B2 RhSc (Pm-3m) by r2SCANh → volume 16 Å³/atom; vs observed: volume 16.45 Å³/atom (diffraction)
antifluorite K2Te by AM05 → volume 46 Å³/atom; vs observed: volume 46.50 Å³/atom (diffraction)
B4Re (P6_3/mmc) by revPBE+D3 → volume 8 Å³/atom
CdCsSe3Y (Cmcm) by BEEF-vdW → volume 33 Å³/atom; vs observed: volume 30.91 Å³/atom (153 K, diffraction)
PrPt (Pnma) by PBE0 → volume 25 Å³/atom
α-AlH3 by DFT-r2SCAN → volume 8 Å³/atom; vs observed: AlH3 (Pnnm): volume 9.52 Å³/atom (293 K, diffraction)
LaPt (Cmcm) by DFT-PBE → volume 26 Å³/atom
Ba2GdInSe5 (Cmc2_1) by DFT-PBEsol → volume 29 Å³/atom; vs observed: volume 29.57 Å³/atom (153 K, diffraction)